DFT results

cubic calcium zirconate / HSE06 hybrid DFT / calculated Eg 4.86 eV
SnCdSSe, sheet / HSE06 hybrid DFT / calculated Eg 1.03 eV
orthorhombic TiV [Pmmn, no. 59], at the lattice parameters of TiTa / DFT (PBEsol) / calculated Eg 0.00 eV
Rb2TaNbO6 [P4/mmm], +3.6% shear strain between [110] and [001] / HSE06@PBE / calculated Eg 3.30 eV
cubic Mn3Ga [Fm-3m, no. 225] / DFT (PBEsol) (remark: not the ground state) / calculated Eg 0.00 eV; vs lab value: Mn3Ga (tetragonal DO22, I4/mmm): band gap = 0 eV (a metal, no gap)
trigonal RuCoPtSi6 [P3m1, no. 156], +1.5% [1-100]/[0001] shear strain / DFT (PBE) / calculated Eg 0.00 eV
InGaAl2O6 [Cm], -1.5% biaxial strain in the (010) plane / DFT (PBEsol) / calculated Eg 2.82 eV
orthorhombic CoCu [Pmmn, no. 59], at the lattice parameters of PtCu / DFT (PBE) / calculated Eg 0.00 eV
Ge3SiO8 [C2/m], -2.4% uniaxial strain along [100], other dimensions held / PBEsol+D3 / calculated Eg 2.18 eV
CsCl-type MnPd / r2SCAN meta-GGA / calculated Eg 0.00 eV; vs lab value: MnPd (P4/mmm): band gap = 0 eV (metallic, no gap)
WMoTe4, sheet / GLLB-SC / calculated Eg 1.49 eV
orthorhombic SiO2 (silica) [Pccn, no. 56] / HSE06@PBE / calculated Eg 7.47 eV; vs lab value: SiO2 (hexagonal, P3121): band gap = 8.9 eV (direct)
CuAu2In3 [P3m1] / DFT (PBE) / calculated Eg 0.00 eV
Nb2W3 [Fmmm], +3% biaxial strain in the (001) plane, other dimensions held / DFT (PBEsol) / calculated Eg 0.00 eV
tetragonal HfZr3O8 [I-42m, no. 121] / PBE0 / calculated Eg 6.57 eV
alpha-titanium [P6_3/mmc, no. 194], (0001) biaxial strain, ε = +0.8% / DFT (PBE) / calculated Eg 0.00 eV; vs lab value: unstrained Ti (P63/mmc): band gap = 0 eV (a metal, no gap)
rhombohedral InGaSe2 [R3m, no. 160] / PBE+D3(BJ) / calculated Eg 0.33 eV
tetragonal Cu2ZnGeTe4 [I-42m, no. 121], (001) biaxial strain, ε = +1% / DFT (PBE) / calculated Eg 0.00 eV
trigonal GaAlNP [P3m1, no. 156], at 1.5 GPa / PBEsol0 (remark: doubtful: the run may have ended in a false, metastable or unconverged electronic or spin state) / calculated Eg 0.80 eV
Mo3P [I-42m], -2.4% biaxial strain in the (001) plane / DFT (PBEsol) / calculated Eg 0.00 eV; vs lab value: unstrained Mo3P (I-42m): band gap = 0 eV (a metal, no gap)
TiSTe, sheet, uniaxially strained in-plane by -0.75%, normal to a shortest lattice vector / DFT (PBEsol) / calculated Eg 0.00 eV
orthorhombic GaBNP [Pmm2, no. 25] / rev-vdW-DF2 / calculated Eg 0.00 eV
tetragonal BaAl2HfO6 [P4/mmm, no. 123] / HSE06 hybrid DFT / calculated Eg 3.37 eV
rhombohedral Ag5As [R32, no. 155] / DFT (PBE) / calculated Eg 0.00 eV